First-principles data

compound  space group  case  measured  theory  remark  result
CaIn2S4  No. 70  -  -  r²SCAN+rVV10  -  formation enthalpy -1.2 eV per atom
MnCo2Si3(111)  No. 65  -  -  DFT (r2SCAN)  -  vacuum work function 4.6 eV
Rh5Bi8(100)  No. 12  -  -  r²SCAN+rVV10  -  surface energy 0.7 J/m2
Li2CuAl  No. 216  -  -  RPA on RPBE's orbitals, for r²SCAN's lowest face  -  E_surf (RPA) 0.90 J/m2
Nb2O5(100)  No. 59  -  -  r²SCAN+rVV10  -  surface energy 0.9 J/m2
La10Zn6O21  Fmm2  -  -  r²SCAN+U  -  volume 14 A^3/atom
Ir2Zn  No. 164  -  -  r²SCAN+rVV10  -  crystal density 17.99 g/cm³; signed distance to the hull of all other phases (positive above) 70 meV per atom; cohesive energy Ec 5.71 eV per atom; total DOS at the Fermi energy 0.66 per eV per atom
Zr8Si2C7  No. 166  -  -  DFT (r2SCAN)  -  volume 14 A^3/atom
BaTiSiO5  No. 15  -  -  hybrid DFT (HSE06)  -  calculated band-gap energy 4.2 eV
RhIrSb  No. 62  -  -  DFT (r2SCAN)  -  volume 16 A^3/atom
AlOCl  No. 59  -  -  r²SCAN+rVV10  -  hole self-trapping energy 0.77 eV; depth of the in-gap state of the self-trapped hole 2.43 eV
BiB3O6  No. 29  -  BiB3O6 (C2): band gap 4.55 eV (single crystal); BiB3O6 (α, C2): density 5.033 g/cm³ (single crystal)  HSE06+D3  -  calculated minimum direct band gap 5.57 eV; calculated E_gap with SO coupling 4.42 eV; crystal density 6.51 g/cm³; signed distance to the hull of all other phases (positive above) -38 meV per atom
Ga4Sb3Se4  No. 149  -  -  hybrid DFT (HSE06)  -  calculated minimum direct band gap 0.75 eV; calculated E_gap with SO coupling 0.63 eV
CuMg6Ni11O18  No. 1  -  -  r²SCAN+U  -  net spin moment 0.0 μB per atom
Ni2Cu2Zn3Ge  No. 166  -  -  r²SCAN+rVV10  -  calculated band-gap energy 0.0 eV
Zn2SiS4  No. 82  P_S  -  the study of a defect (r²SCAN, against HSE06's band edges)  -  E_form (mid-gap Fermi level, growth conditions favoring the defect) 1.03 eV
Ca4Fe14O25  No. 5  -  -  r²SCAN+U  -  largest site-resolved magnetic moment 3.96 μ_B; volume magnetization μ0M 0.47 T; energy change from FM to the most stable non-FM ordering -179 meV per magnetic atom
HfTa3Si2(113)  No. 65  -  -  DFT (r2SCAN)  -  surface energy 2.6 J/m2
NbSbO5  Cc  (11-1) surface  -  r²SCAN+rVV10  may be polar  surface energy 1.4 J/m2
CrTa16Mo7O48  No. 8  -  -  r²SCAN+U  -  largest site-resolved magnetic moment 3.13 μ_B; volume magnetization μ0M 0.00 T; energy change from FM to the most stable non-FM ordering -15 meV per magnetic atom
CaLa4Si3O13  No. 147  -  -  r²SCAN+rVV10  -  net spin moment 0.0 μB per atom
Pb2PtSn3O12  P2/c  -  -  r²SCAN+rVV10  -  shear modulus μ 72 GPa; Young's modulus of elasticity 190 GPa
Sc3Pd4Sn  No. 229  -  -  DFT (r2SCAN)  -  shear modulus μ 37 GPa; Young's modulus of elasticity 101 GPa
ZrTa2Be2C4  R-3m  -  -  DFT (r2SCAN)  -  volume 10 A^3/atom
Ga15TiSn7IrO40  No. 1  -  -  r²SCANh  -  volume 12 A^3/atom
V4Mn3Fe  No. 229  -  -  DFT (r2SCAN)  -  incompressibility 96 GPa
Li3AlO3  No. 20  -  -  DFT (r2SCAN)  -  incompressibility 102 GPa
AgAlS2  No. 115  -  -  r²SCAN+rVV10  -  formation enthalpy -0.9 eV per atom
Li2Mg2SiTeS4  No. 44  -  -  DFT (r2SCAN)  -  formation enthalpy -1.2 eV per atom
BaV8O21  P-1  neutral V vacancy  -  DFT (r2SCAN)  -  change in total cell magnetization due to one vacancy 1 μ_B
HfHg  No. 164  -  -  DFT (r2SCAN)  -  crystal density 14.22 g/cm³; cohesive energy Ec 3.46 eV per atom; total DOS at the Fermi energy 0.554 per eV per atom
Fe2Pt3Al(11-2)  No. 12  -  -  DFT (r2SCAN)  -  surface energy 1.7 J/m2